Simulation summary

With DFT (r2SCAN), we obtain for Ti2Fe2In (space group P4/mbm) (remark: doubtful) a calculated band gap of 0.00 eV. With PBEsol+DMFT, we obtain for Gd₂CuO₄ (space group No. 139) (under 4 GPa pressure) (remark: 4f levels left out) a calculated band gap of 0.00 eV. In the lab, Gd2CuO4 (I4/mmm) at ambient pressure shows a band gap of 1.41 eV (powder, diffuse reflectance).